Computed values

| Compound | Space group | System | Theory | Remark | Result | expt. |
|---|---|---|---|---|---|---|
| hafnium platinum sulfide (HfPtS4) | No. 10 | atomically thin sheet, 1 monolayer | PBEsol | doubtful: the cell's symmetry or starting geometry may have kept it from a lower structure | electron affinity (EA) 5.28 eV | - |
| ordered Cd0.8Hg0.2S | No. 160 | - | MACE-MPA-0 (machine-learned potential) | - | cell volume per atom 26.5 Å³ per atom | - |
| YNi2 intermetallic | No. 227 | - | PBEsol | - | ΔE_f -0.45 eV/atom | - |
| cadmium chloride (CdCl2) | No. 166 | atomically thin sheet, number of layers: 3 | PBEsol+D3(BJ) | - | ionisation energy 7.69 eV | - |
| tin platinum selenide (SnPtSe4) | No. 12 | - | r²SCAN+rVV10 | - | cell volume per atom 24.3 Å³ per atom | - |
| C15 MgZn2 | - | substitutional Ga on the Zn site (GaZn), site fraction 1/16 | PBE | - | lattice parameter along the a axis 7.403 Å; average distance from the impurity site to the 6 nearest atoms 2.647 Å; volume change per atom 0.747 % | - |
| lead zinc oxide (PbZnO2) | No. 11 | (010)-oriented surface, 16.5 Å thick | r²SCAN | doubtful: the cells may differ in a second way, such as a distortion that only some of them made, so their differences needn't come from the stated change | E_surf 0.34 J m⁻² | - |
| orthorhombic NiSiTi | No. 62 | - | LDA | - | cell volume per atom 12.4 Å³ per atom | volume 13.19 Å³/atom (diffraction) |
| ordered Mg3Sb0.5P0.5As | No. 42 | - | PBE0 | doubtful: it includes the strain energy of another functional's geometry | excess enthalpy over a mechanical mixture of Pm Mg3PAs and Pm Mg3SbAs -2.143 meV per atom | - |
| scandium niobium silicide (ScNbSi2) | No. 31 | - | PET-OMat-S (machine-learned potential) | - | cell volume per atom 16.6 Å³ per atom | - |
| L12 Co3Ta | - | (111)-oriented surface, 8.3 Å thick | PBEsol | - | E_surf 3.09 J m⁻² | - |
| ClCu2N2Sc | No. 187 | (11-20)-oriented surface, 7.9 Å thick | r²SCAN | - | calculated bandgap 0.00 eV | - |
| body-centered tetragonal In | - | Ga at a substitutional site (GaIn), doped with 3.7% gallium | PBE | - | lattice parameter along the a axis 3.445 Å; c-axis lattice parameter 4.571 Å; average distance from the impurity site to the 12 nearest atoms 3.337 Å; volume change per atom -0.961 % | - |
| InAl2AsSb2 | I-4m2 | - | HSE06@PBE | - | calculated bandgap 1.09 eV | - |
| sodium silver cobalt oxide (NaAgCo2O4) | No. 12 | (010)-oriented surface, 5.7 Å thick | HSE06 | doubtful: the step to a band edge, which was taken from another method's bands, may not hold here | ionisation energy 5.22 eV | - |
| fct FePt | - | (110)-oriented surface, 5.7 Å thick | LDA | - | calculated bandgap 0.00 eV | - |
| In3Al2As4Sb | P1 | Pb substituting for In (site 1 of 3), 1 in 9 | PBEsol | - | calculated energy gap between occupied and unoccupied states 0.000 eV | - |
| CsCdI2Br | P4/mmm | - | PBEsol | - | highest phonon frequency at q = 0 for the cell used in the calculation 147.0 1/cm | - |
| indium antimonide (InSb) | No. 156 | neutral missing In atom (VIn), supercell size: 36 atoms | HSE06 | doubtful | total spin moment m_s of the cell 1 Bohr magnetons | - |
| 1T-HfS2 | - | atomically thin sheet, number of layers: 3 | HSE06@PBE | - | calculated bandgap 2.00 eV | bulk HfS2 (P-3m1): band gap 2.0 eV (indirect) |
| ordered NbSTe0.5Se0.5 | - | atomically thin sheet | LDA | - | work function 5.74 eV | - |
| Ge4Si | C2/m | (100) surface, 11.6 Å film, hydrogen-capped | PBE | - | ionisation energy 4.62 eV | - |
| magnesium lead phosphide (Mg2PbP2) | No. 115 | - | PBE | - | cell volume per atom 22.3 Å³ per atom | - |
| rubidium nickel oxide (Rb2NiO2) | No. 139 | - | r²SCAN | - | maximum atom-resolved spin moment 1.279 Bohr magnetons | - |